C5H9BrI5N5O (P-1): calculated and measured properties

Volume. Calculations give 16.74 Å³/atom with r2SCAN+rVV10. Experiment gives 17.28 Å³/atom (293 K, diffraction).